Simulation summary

hexagonal barium sulfide (BaS) [No. 194], [1-100] axis strained uniaxially by +0.8% by PBE (remark: without LO-TO splitting) => highest zone-center phonon 235 cm-1 [measured: unstrained BaS (Fm-3m): highest zone-centre phonon 150 cm⁻¹ (infrared reflection TO mode)]
In3GaN3As [Pm], -3.6% uniaxial strain along [100] by PBEsol => volume 16.8 Å³/atom
tetragonal TiHf3CN3 [No. 99] by rSCAN (remark: doubtful: it includes the strain energy of another functional's geometry) => formation energy -1.81 eV/atom
cubic lutetium scandium aluminum oxide LuScAl2O6 [No. 225] by PBEsol => electron effective mass 0.64 m_e
monoclinic indium gallium antimonide In5GaSb6 [No. 12], at 0.5 gigapascals by r2SCAN => volume 27.3 Å³/atom
Co3Sn2Te2 [R-3m] by SevenNet-0 (machine-learned potential) => bulk modulus 117 GPa
rhombohedral barium titanate [No. 160], (0001) biaxial strain, ε = +2% by PBE => energy relative to the unstrained cell 8.170 meV/atom, mean in-plane stress, positive in tension 4.876 GPa
NaLi2F3 [I4/mmm], +2% uniaxial strain along [001] by SevenNet-l3i5 (machine-learned potential) => volume 10.4 Å³/atom
trigonal yttrium lutetium aluminum oxide YLuAl2O6 [No. 164], (0001) biaxial strain, ε = +0.8% by PBE => hole mass (harmonic mean over directions) 1.176 m_e, energy relative to the unstrained cell 0.934 meV/atom, mean in-plane stress, positive in tension 1.760 GPa
trigonal sodium palladium carbide Na2PdC2 [No. 164], (0001) biaxial strain, ε = +2.4% by PBEsol => electron effective mass 0.21 m_e
orthorhombic WMo intermetallic [No. 65], under +4.5% shear between [100] and [001] by PET-MAD-S 1.6 (machine-learned potential) => energy relative to the unstrained cell 10.68 meV/atom, shear stress 4.812 GPa
ZrN [P63/mmc], +0.5% uniaxial strain along [0001] by LDA => density of states within about 0.2 eV of the Fermi level 0.269 states/eV per atom
GeBiSbSe4 [I-4m2] by PW91 => lowest optical phonon at the zone centre (negative if imaginary) -107.9 cm⁻¹
orthorhombic hafnium titanium silicide Hf3TiSi4 [No. 65] by MACE-MPA-0 (machine-learned potential) => shear modulus (Hill average) 48.04 GPa, Young's modulus (Hill average) 125.7 GPa, Poisson's ratio (Hill average) 0.308, longitudinal speed of sound in a polycrystal 4.679 km/s, transverse speed of sound in a polycrystal 2.464 km/s, elastic Debye temperature 311.6 K
WMoO4 [P-421m] by PBEsol => density of states within about 0.4 eV of the Fermi level 0.262 states/eV per atom
rhombohedral indium gallium aluminum arsenide In2Ga2AlAs5 [No. 160], [1-100] axis strained uniaxially by +2% by PET-MAD-S 1.6 (machine-learned potential) => volume 25.3 Å³/atom
trigonal TiSi3C3Sn [No. 156] by PBE => density 4.216 g/cm³, mean distance to the nearest neighbour 2.007 Å, lattice constant a 3.195 Å, lattice constant c 12.78 Å, mean distance from the Ti site to its 4 nearest neighbours 2.670 Å
triclinic SnZrMg4Si2N8 [No. 1] by PET-OMAD-S (machine-learned potential) (remark: without LO-TO splitting) => highest zone-center phonon 857 cm-1
Ga2TeSe [P63mc], -1.5% biaxial strain in the (0001) plane by PBE+D3(BJ) => volume 26.6 Å³/atom
wurtzite gallium antimonide, -1.5% axial strain along [11-20] at fixed cross-section by PBEsol (remark: without LO-TO splitting) => highest zone-center phonon 227 cm-1 [measured: GaSb (F-43m): highest zone-centre phonon 226 cm⁻¹ (by Raman scattering, on a bulk sample)]
K2NiF4-type ZrSr2O4, [001] axis strained uniaxially by -0.8% by LDA (remark: doubtful) => electron effective mass 0.50 m_e
trigonal silver gallium oxide (AgGaO2) [No. 156] by MACE-MPA-0 (machine-learned potential) => elastic constant C11 82.84 GPa, elastic constant C12 97.73 GPa, elastic constant C13 71.55 GPa, elastic constant C33 203.4 GPa, elastic constant C44 6.27 GPa
tetragonal Ti6PtPd intermetallic [No. 123] by PBE => magnetic moment 0.21 μB/atom
rhombohedral WRu3 intermetallic [No. 166] by PET-OMAD-S (machine-learned potential) (remark: without LO-TO splitting) => highest zone-center phonon 230 cm-1